Computed values

We ran r2SCAN on monoclinic Na₅Mg₃Mn₂Se₁₀ in C2/m, No. 12 (remark: the magnetic order is undecided) and found that its maximum local magnetic moment is 3.36 μB, its net magnetization is 0.15 T, its abs((N_↑ − N_↓)/(N_↑ + N_↓)) at EF is 4 % and its ferromagnetic stabilization energy relative to the lowest competing magnetic order is 2 meV per magnetic atom.
When orthorhombic FeOF in Pmn2₁, No. 31 is calculated with r2SCAN+U+rVV10, the maximum local magnetic moment is 3.86 μB, the net magnetization is 0.00 T and the ferromagnetic stabilization energy relative to the lowest competing magnetic order is -232 meV per magnetic atom. Measurements on FeOF (P42/mnm) find an ordered moment of 4.8 μB (for Fe, 4.2 K).
When orthorhombic AgMnSnS₄ in Imma, No. 74 is calculated with r2SCAN, the maximum local magnetic moment is 3.72 μB, the net magnetization is 0.00 T and the ferromagnetic stabilization energy relative to the lowest competing magnetic order is -17 meV per magnetic atom.
When tetragonal Rb₄Tl₄BaO₅ in I4/m, No. 87 is calculated with r2SCAN+rVV10 (remark: the magnetic order is undecided), the maximum local magnetic moment is 0.06 μB, the net magnetization is 0.00 T, the abs((N_↑ − N_↓)/(N_↑ + N_↓)) at EF is 30 % and the ferromagnetic stabilization energy relative to the lowest competing magnetic order is 0.9 meV per magnetic atom.
When tetragonal Ba₂Eu₂P₂O in I4/mmm, No. 139 is calculated with r2SCAN+rVV10 (remark: the magnetic order is undecided), the maximum local magnetic moment is 6.58 μB, the net magnetization is 0.86 T, the abs((N_↑ − N_↓)/(N_↑ + N_↓)) at EF is 66 % and the ferromagnetic stabilization energy relative to the lowest competing magnetic order is 0.0 meV per magnetic atom.
We ran r2SCAN on tetragonal KTcAs in P4/nmm, No. 129 and found that its maximum local magnetic moment is 0.61 μB, its net magnetization is 0.11 T, its abs((N_↑ − N_↓)/(N_↑ + N_↓)) at EF is 32 % and its ferromagnetic stabilization energy relative to the lowest competing magnetic order is 14 meV per magnetic atom.
We ran r2SCAN+U on La2YMn3O9 in Pnma (remark: the magnetic order is undecided) and found that its maximum local magnetic moment is 3.36 μB and its net magnetization is 0.77 T.
When tetragonal CoV₂O₄ in I4₁/amd, No. 141 is calculated with r2SCAN+U, the maximum local magnetic moment is 2.47 μB, the net magnetization is 0.16 T and the ferromagnetic stabilization energy relative to the lowest competing magnetic order is -55 meV per magnetic atom. Experiment gives CoV2O4 (cubic spinel, Fd-3m) an ordered moment of 2.89 μB (for Co, 5 K, neutron powder diffraction). Experiment gives CoV2O4 (spinel, Fd-3m) a saturation moment per atom of 0.19 μB (4.2 K).
We ran r2SCAN on orthorhombic Eu₂RuRh₄B₄ in Fmmm, No. 69 and found that its maximum local magnetic moment is 6.65 μB, its net magnetization is 1.00 T, its abs((N_↑ − N_↓)/(N_↑ + N_↓)) at EF is 47 % and its ferromagnetic stabilization energy relative to the lowest competing magnetic order is 11 meV per magnetic atom.
When trigonal Fe₃Cl₈ in P-3m1, No. 164 is calculated with r2SCAN+rVV10 (remark: the magnetic order is undecided), the maximum local magnetic moment is 3.87 μB, the net magnetization is 0.00 T, the abs((N_↑ − N_↓)/(N_↑ + N_↓)) at EF is 0.0 % and the ferromagnetic stabilization energy relative to the lowest competing magnetic order is -1 meV per magnetic atom.
When tetragonal EuRh₄SbAs₂ in P4/mmm, No. 123 is calculated with r2SCAN, the maximum local magnetic moment is 6.81 μB, the net magnetization is 0.00 T, the abs((N_↑ − N_↓)/(N_↑ + N_↓)) at EF is 0.0 % and the ferromagnetic stabilization energy relative to the lowest competing magnetic order is -1 meV per magnetic atom.
We ran r2SCAN on MgMnCoNi in F-43m and found that its maximum local magnetic moment is 3.38 μB, its net magnetization is 1.09 T, its abs((N_↑ − N_↓)/(N_↑ + N_↓)) at EF is 30 % and its ferromagnetic stabilization energy relative to the lowest competing magnetic order is 36 meV per magnetic atom.
We ran r2SCAN+U+rVV10 on rhombohedral Ni(OH)₃ in R3c, No. 161 and found that its maximum local magnetic moment is 1.13 μB, its net magnetization is 0.24 T, its abs((N_↑ − N_↓)/(N_↑ + N_↓)) at EF is 100 % and its ferromagnetic stabilization energy relative to the lowest competing magnetic order is 40 meV per magnetic atom.
When CuPd4O5 in Pm is calculated with r2SCAN, the maximum local magnetic moment is 0.54 μB, the net magnetization is 0.00 T and the abs((N_↑ − N_↓)/(N_↑ + N_↓)) at EF is 0.0 %.
We ran r2SCAN on monoclinic Y₄MnS₇ in Cm, No. 8 and found that its maximum local magnetic moment is 4.35 μB, its net magnetization is 0.00 T and its ferromagnetic stabilization energy relative to the lowest competing magnetic order is -8 meV per magnetic atom.
We ran r2SCAN+U on rhombohedral NiMnCr₂O₆ in R3, No. 146 and found that its maximum local magnetic moment is 2.81 μB and its ferromagnetic stabilization energy relative to the lowest competing magnetic order is -39 meV per magnetic atom.
When rhombohedral ordered NiBr₀.₅Cl₁.₅ in R-3m, No. 166 is calculated with r2SCAN+U, the maximum local magnetic moment is 1.68 μB, the net magnetization is 0.36 T and the ferromagnetic stabilization energy relative to the lowest competing magnetic order is 2 meV per magnetic atom.
We ran r2SCAN on FeS in I-4m2 and found that its maximum local magnetic moment is 3.12 μB, its net magnetization is 0.00 T and its ferromagnetic stabilization energy relative to the lowest competing magnetic order is -263.3 meV per magnetic atom. Experimentally, FeS (hexagonal) has an ordered moment of 4 μB (for Fe, neutron diffraction).
When triclinic Sr₂FeOsO₆ in P-1, No. 2 is calculated with PBE+U, the maximum local magnetic moment is 3.79 μB, the net magnetization is 0.00 T and the ferromagnetic stabilization energy relative to the lowest competing magnetic order is -10 meV per magnetic atom.
We ran r2SCAN on hexagonal Y₇Pt₃ in P6₃mc, No. 186 and found that its maximum local magnetic moment is 0.21 μB, its net magnetization is 0.11 T and its abs((N_↑ − N_↓)/(N_↑ + N_↓)) at EF is 24 %.
We ran r2SCAN on tetragonal ZrCo₂Be₂ in I4/mmm, No. 139 and found that its maximum local magnetic moment is 0.74 μB, its net magnetization is 0.00 T, its abs((N_↑ − N_↓)/(N_↑ + N_↓)) at EF is 0.0 % and its ferromagnetic stabilization energy relative to the lowest competing magnetic order is -14.5 meV per magnetic atom.
When monoclinic Li₄Mg₂Os₂O₉ in C2/m, No. 12 is calculated with r2SCAN, the maximum local magnetic moment is 1.11 μB, the net magnetization is 0.00 T and the ferromagnetic stabilization energy relative to the lowest competing magnetic order is -352 meV per magnetic atom.
When Ni5O8 in R-3m is calculated with r2SCAN+U, the maximum local magnetic moment is 1.67 μB, the net magnetization is 0.00 T and the ferromagnetic stabilization energy relative to the lowest competing magnetic order is -105.8 meV per magnetic atom.
We ran r2SCAN on cubic ordered Ba₀.₅Sr₀.₅TcO₃ in Fm-3m, No. 225 and found that its maximum local magnetic moment is 1.48 μB, its net magnetization is 0.00 T and its ferromagnetic stabilization energy relative to the lowest competing magnetic order is -427 meV per magnetic atom.